r2SCAN+rVV10 predicts that Ba2Cu2ThTe5 (C2/m) has a largest eigenvalue of κ_lat (r2SCAN, phonon BTE, T = 300 K) of 2.06 W/m·K. r2SCAN meta-GGA gives cubic AlVNi2 (Fm-3m) a volume per atom of 11.8 Å³/atom. r2SCAN meta-GGA gives the (102) face of orthorhombic FeMn3 (Pmmm) a surface energy per unit area of 1.87 J/m². DD-r2SCANH with spin-orbit coupling gives Tl2BeGeTe4 (I-42m) a minimum direct energy gap less the fundamental gap with the dielectric-dependent hybrid DD-r²SCANH of 0.03 eV. r2SCAN meta-GGA predicts that Ce6ScO12 (R-3) has a volume per atom of 14.8 Å³/atom. HSE06 hybrid DFT predicts that InGaN2 (Pmc21) has a calculated E_g^dir of 1.63 eV, a bandgap calculated with spin–orbit coupling (SOC) of 1.63 eV, a theoretical density of 6.64 g cm⁻³ and an energy above the convex hull of competing phases of 70 meV/atom. In experiments on In0.5Ga0.5N (alloy, wurtzite, P63mc), the band gap is 1.75 eV (film, 295 K, optical absorption). r2SCAN+rVV10 predicts that tetragonal Zn3Fe2 (I4/mmm) has a highest magnetic moment on any atom of 2.75 μB, a volume magnetization μ_0M of 0.94 T, a magnitude of the spin polarisation P at the Fermi energy of 26 % and a min(E_non-FM) − E_FM of 8 meV per magnetic atom. r2SCAN+DMFT at 600 K with a fixed double counting, paramagnetic, from the conductivity under 0.5 eV predicts that Mn3FeGe2 (Ibam) has a ħω_p (DMFT, σ(ω) integrated from 0 to 0.5 eV) of 3.34 eV. rev-vdW-DF2 predicts that rhombohedral GeSiTe3 (R3) has a volume per atom of 32.8 Å³/atom. Boltzmann equation in r2SCAN predicts that triclinic Na2Se2O7 (P-1) has an off-diagonal share of the lattice thermal conductivity at 300 K from r2SCAN Boltzmann transport of 36.29 %, a ratio of maximum to minimum directional lattice thermal conductivity at 300 K from the Boltzmann transport equation with the r2SCAN functional of 1.49, a lattice thermal conductivity along the least conductive direction at 300 K (BTE, r2SCAN) of 0.78 W/m·K, a mean ratio of phonon line width to phonon frequency at 300 K (DFT-BTE, r2SCAN) of 6.77 % and an average κ_L (r2SCAN, 300 K) of 0.984 W/m·K. r2SCAN meta-GGA predicts that the (110) face of inverse Heusler GaCoFe2 has a surface energy per unit area of 1.95 J/m². r2SCAN+rVV10 predicts that stannite ZnCu2SiTe4 (I-42m) has a volume per atom of 26.2 Å³/atom.